DFT results

| formula | space group | functional | remark | result | expt. |
|---|---|---|---|---|---|
| zinc-blende ZnTe (110)/cubic BaSe (100) junction | - | r²SCAN+rVV10 with HSE06 band edges | - | valence band discontinuity ΔE_v (positive if higher in the film) 0.847 eV; conduction band discontinuity ΔE_c (positive if higher in the film) 0.213 eV | - |
| orthorhombic Na2S5 (011) covered by A15 Nb3Au (110), fit 2 | - | r²SCAN+rVV10 | - | shortest distance across the interface 2.34 Å; interface dipole Δ -0.340 eV | - |
| orthorhombic Y3Ge5 (011)/cubic C (100) | - | r²SCAN+rVV10 with HSE06 band edges | this method failed a lab check: a barrier's change between two metals on one substrate | φ_Bn 4.47 eV; φ_Bp 0.831 eV | - |
| cubic BaSnO3 (110) covered by orthorhombic BaPdS2 (110) | - | r²SCAN+rVV10 | - | work of separation 0.674 J/m^2; shortest distance across the interface 2.60 Å; interface dipole Δ -0.868 eV | - |
| GaSe on phosphorene | - | r²SCAN+rVV10 with HSE06 band edges | - | conduction band discontinuity ΔE_c (positive if higher in the top layer) 0.441 eV | - |
| ZrSi2 | Cmcm, orthorhombic | r2SCAN | - | mean atomic volume 16.8 Å³ per atom | volume 16.79 Å³/atom (diffraction) |
| I-42d SiO2(001) on Fm-3m Tl2PtCl6(111), fit 3 | - | r²SCAN+rVV10 with HSE06 band edges | - | valence band discontinuity ΔE_v (positive if higher in the film) -1.82 eV; conduction band discontinuity ΔE_c (positive if higher in the film) 3.44 eV | - |
| trigonal MgI2 (0001) covered by rhombohedral AgScO2 (0001) | - | r²SCAN+rVV10 | - | work of separation 0.612 J/m^2; shortest distance across the interface 2.72 Å; interface dipole Δ 0.635 eV | - |
| cubic LaAlO3 (110)/cubic BN (110) junction | - | r²SCAN+rVV10 with HSE06 band edges | - | valence band discontinuity ΔE_v (positive if higher in the film) -1.88 eV; conduction band discontinuity ΔE_c (positive if higher in the film) -2.80 eV | - |
| anti-bixbyite Mg3P2 (110)/tetragonal InGaAs2 (112) [zincblende (110)] junction | - | r²SCAN+rVV10 with HSE06 band edges | - | valence band discontinuity ΔE_v (positive if higher in the film) -1.10 eV; conduction band discontinuity ΔE_c (positive if higher in the film) 0.572 eV | - |
| hexagonal Zr (10-10) covered by bcc Li (110), fit 3 | - | r²SCAN+rVV10 | - | work of separation 1.85 J/m^2; shortest distance across the interface 3.11 Å; contact potential difference -0.412 eV | - |
| InN | F-43m | r2SCAN | - | formation energy from the elements -0.09 eV/atom | InN (wurtzite, P63mc): formation enthalpy -21 kJ/mol (298 K) |